VAg8 (I4/mmm) (spins alternating (001) planes) was studied in PBEsol, where its a-axis length equals 8.558 Å, its cell parameter along the c axis equals 4.070 Å, its ρ equals 10.18 g/cm^3 and its ⟨d$_{NN}$⟩ equals 2.836 Å. Mn$_{3}$FeB$_{3}$C (Pm) (+0.8% isotropic strain within the (001) plane) was studied in PBEsol, where its a-axis length equals 4.027 Å, its b-axis lattice constant equals 2.909 Å, its cell parameter along the c axis equals 5.390 Å, its ρ equals 6.972 g/cm^3, its ⟨d$_{NN}$⟩ equals 1.933 Å and its min. B–1NN distance equals 1.731 Å. Co$_{2}$Ag$_{3}$Al$_{2}$ (C2/m) (-1.6% isotropic strain within the (001) plane) was studied in r2SCAN, where its a-axis length equals 8.825 Å, its b-axis lattice constant equals 2.803 Å, its cell parameter along the c axis equals 8.033 Å, its ρ equals 8.288 g/cm^3, its ⟨d$_{NN}$⟩ equals 2.516 Å and its min. Ag–1NN distance equals 2.640 Å. Within HSE06, Ga$_{4}$Al$_{3}$In$_{3}$P$_{4}$Sb$_{6}$ (Cm) (under an applied pressure of 3 GPa) is found to have an a-axis length of 34.29 Å, a b-axis lattice constant of 4.170 Å, a cell parameter along the c axis of 7.215 Å, a ρ of 5.031 g/cm^3, a ⟨d$_{NN}$⟩ of 2.471 Å and a min. Ga–1NN distance of 2.339 Å. KAg$_{2}$PS$_{4}$ (I$\bar{4}$2m) was studied in PBEsol, where its a-axis length equals 6.504 Å, its cell parameter along the c axis equals 8.276 Å, its ρ equals 3.928 g/cm^3 and its ⟨d$_{NN}$⟩ equals 2.313 Å. In the lab, it shows a = 6.647, c = 8.169 Å (diffraction). Within HSE06+D3, ordered GaTe$_{0.25}$Se$_{0.75}$ (Pm) is found to have an a-axis length of 6.650 Å, a b-axis lattice constant of 3.846 Å, a cell parameter along the c axis of 8.607 Å, a ρ of 5.023 g/cm^3 and a ⟨d$_{NN}$⟩ of 2.478 Å. In$_{3}$BP$_{4}$ (Imm2) was studied in r2SCAN, where its a-axis length equals 3.825 Å, its b-axis lattice constant equals 11.95 Å, its cell parameter along the c axis equals 8.021 Å, its ρ equals 4.340 g/cm^3, its ⟨d$_{NN}$⟩ equals 2.297 Å and its min. P–1NN distance equals 1.787 Å. Within r2SCAN+rVV10, MnPt$_{2}$Se$_{6}$ (C2/m) (NSP calculation) is found to have an a-axis length of 15.43 Å, a b-axis lattice constant of 3.627 Å, a cell parameter along the c axis of 6.953 Å, a ρ of 7.976 g/cm^3 and a ⟨d$_{NN}$⟩ of 2.456 Å.